First-principles data

## Y5P4Sb (R-3m), -1.5% biaxial strain in the (10-10) plane
r2SCAN meta-GGA results
average volume per atom: 23.7 Å³/atom

## hexagonal C2SSbZr4 (P-6m2, hexagonal)
DFT (PBEsol) results
average volume per atom: 16.2 Å³/atom

## MgSc2Fe (P4/mmm), +1% biaxial strain in the (001) plane
AM05 results
average volume per atom: 19.0 Å³/atom

## HfCrN (P4/nmm), -1% uniaxial strain along [001]
r2SCAN+rVV10 results
average volume per atom: 11.7 Å³/atom

## C6H10Cl4N4Pt (P-1), at 1 GPa
rVV10 results
average volume per atom: 11.7 Å³/atom
measured: C6H10Cl4N4Pt (P-1) at ambient pressure: volume 12.15 Å³/atom (293 K, diffraction)

## orthorhombic AgCuNi12Pd2 (Cmmm, orthorhombic)
r2SCAN meta-GGA results
average volume per atom: 11.7 Å³/atom

## monoclinic GePdPtSi (Pm, monoclinic)
DFT (PBEsol) results
average volume per atom: 15.4 Å³/atom

## Hf4FeCu3 (Pmmm), +0.8% biaxial strain in the (001) plane
DFT (PBEsol) results
average volume per atom: 16.0 Å³/atom

## hexagonal Hf6RuSeTe (P-6, hexagonal)
r2SCAN-L results
average volume per atom: 20.1 Å³/atom

## trigonal CoPd2PtSi5 (P3m1, trigonal), -1.5% uniaxial strain along [0001]
HSE06 hybrid DFT results
average volume per atom: 15.0 Å³/atom

## tetragonal GeHg2Se4 (I-42m, tetragonal)
HSE06 hybrid DFT results
average volume per atom: 29.0 Å³/atom
measured: GeHg2Se4 (I-4): volume 25.93 Å³/atom (diffraction)

## tetragonal BiFeO4 (I4_1/a, tetragonal), at 6 GPa
SevenNet-l3i5 (machine-learned potential) results
remark: doubtful: this method may have relaxed the cell to another structure than the given one
average volume per atom: 11.5 Å³/atom